Computed values

Task: estimate the r2SCAN meta-GGA result for AgBa2CoN in P4/mmm.
Answer: theoretical density 6.385 g cm⁻³, average distance from each atom to its closest neighbor 2.543 Å, lattice parameter along the a axis 5.790 Å, unit cell dimension c 3.534 Å and ⟨dNN⟩ (Ag site, 10-fold coordination) 3.420 Å

Task: estimate the GGA-PBEsol result for Hg3S2Te3Zn2 in Imm2.
Answer: theoretical density 7.046 g cm⁻³, average distance from each atom to its closest neighbor 2.576 Å, lattice parameter along the a axis 4.295 Å, lattice constant b 4.300 Å, unit cell dimension c 30.10 Å and ⟨dNN⟩ (Hg site, 4-fold coordination) 2.714 Å

Task: estimate the r2SCAN meta-GGA result for Al5N3PAs in R3m.
Answer: theoretical density 3.304 g cm⁻³, average distance from each atom to its closest neighbor 2.022 Å, lattice parameter along the a axis 3.384 Å, unit cell dimension c 43.00 Å and mean first-shell distance ⟨R⟩ for the Al site 2.072 Å

Task: estimate the r2SCAN meta-GGA result for CuGa2Y4Zn in R-3m.
Answer: theoretical density 5.805 g cm⁻³, average distance from each atom to its closest neighbor 3.045 Å, lattice parameter along the a axis 5.015 Å, unit cell dimension c 24.59 Å and mean first-shell distance ⟨R⟩ for the Y site 3.194 Å

Task: estimate the HSE06 hybrid DFT result for HgSSe2Zn2 in Cmc21.
Answer: theoretical density 6.024 g cm⁻³, average distance from each atom to its closest neighbor 2.425 Å, lattice parameter along the a axis 12.16 Å, lattice constant b 7.065 Å, unit cell dimension c 6.692 Å and ⟨dNN⟩ (Zn site, 4-fold coordination) 2.441 Å

Task: estimate the HSE06 hybrid DFT result for SiGe in Pmma.
Answer: theoretical density 3.918 g cm⁻³ and average distance from each atom to its closest neighbor 2.385 Å

Q: What does r2SCAN meta-GGA give for Al2Co3 in R-3m?
A: The theoretical density is 6.535 g cm⁻³, the average distance from each atom to its closest neighbor is 2.426 Å, the lattice parameter along the a axis is 4.001 Å, the unit cell dimension c is 12.69 Å and the ⟨dNN⟩ (Al site, 8-fold coordination) is 2.510 Å.

Q: What does GGA-PBEsol give for Ag2Li2TiS4 in I-42m?
A: The theoretical density is 3.708 g cm⁻³, the average distance from each atom to its closest neighbor is 2.354 Å, the lattice parameter along the a axis is 5.857 Å, the unit cell dimension c is 10.59 Å and the ⟨dNN⟩ (Li site, 4-fold coordination) is 2.414 Å.

In the lab, GeHfPt (Pnma) shows a = 6.603, b = 3.95, c = 7.617 Å (quoted from experiment, on the paper's own axes).
Task: estimate the r2SCAN meta-GGA result for GeHfPt in Pnma.
Answer: theoretical density 14.71 g cm⁻³, average distance from each atom to its closest neighbor 2.590 Å, lattice parameter along the a axis 6.631 Å, lattice constant b 3.964 Å, unit cell dimension c 7.665 Å and ⟨dNN⟩ (Hf site, 13-fold coordination) 3.023 Å

Task: estimate the r2SCAN meta-GGA result for AlCa2IrO6 in C2/m.
Answer: theoretical density 6.041 g cm⁻³, average distance from each atom to its closest neighbor 1.983 Å, lattice parameter along the a axis 9.254 Å, lattice constant b 5.341 Å, unit cell dimension c 5.408 Å and interaxial angle β in the conventional cell 125.6 deg

Q: What does GGA-PBEsol give for CuF2Sn2Te2 in P-4m2?
A: The theoretical density is 6.674 g cm⁻³, the average distance from each atom to its closest neighbor is 2.516 Å, the lattice parameter along the a axis is 4.004 Å, the unit cell dimension c is 9.222 Å and the ⟨dNN⟩ (Cu site, 4-fold coordination) is 2.536 Å.

Task: estimate the HSE06 hybrid DFT result for Ba2Cd2Cu2O5 in C2/m.
Answer: theoretical density 6.903 g cm⁻³, average distance from each atom to its closest neighbor 2.209 Å, lattice parameter along the a axis 12.88 Å, lattice constant b 3.627 Å, unit cell dimension c 7.883 Å and interaxial angle β in the conventional cell 112.5 deg

Task: estimate the r2SCAN+rVV10 result for S2V in R-3m (remark: not the ground state; doubtful).
Answer: theoretical density 3.407 g cm⁻³, average distance from each atom to its closest neighbor 2.339 Å, lattice parameter along the a axis 3.177 Å, unit cell dimension c 19.25 Å and ⟨dNN⟩ (V site, 6-fold coordination) 2.339 Å

Q: What does r2SCAN meta-GGA give for LiO8P3 in C2/m?
A: The theoretical density is 2.843 g cm⁻³, the average distance from each atom to its closest neighbor is 1.558 Å, the lattice parameter along the a axis is 7.544 Å, the lattice constant b is 4.861 Å, the unit cell dimension c is 7.315 Å and the interaxial angle β in the conventional cell is 97.25 deg.

When LiO8Ta3 (P21/c) is measured, a = 7.41, b = 5.1, c = 15.12 Å (rotation and Weissenberg X-ray photographs, on the paper's own axes).
Task: estimate the r2SCAN meta-GGA result for LiO8Ta3 in P21/c.
Answer: theoretical density 8.200 g cm⁻³, average distance from each atom to its closest neighbor 1.912 Å, lattice parameter along the a axis 7.463 Å, lattice constant b 5.045 Å, unit cell dimension c 15.27 Å and interaxial angle β in the conventional cell 107.3 deg

Q: What does r2SCAN meta-GGA give for CoRhW2 in P1 (P1 ordered phase, 50% dissimilar pairs)?
A: The theoretical density is 15.95 g cm⁻³, the average distance from each atom to its closest neighbor is 2.605 Å, the lattice parameter along the a axis is 5.123 Å, the lattice constant b is 5.446 Å and the unit cell dimension c is 6.916 Å.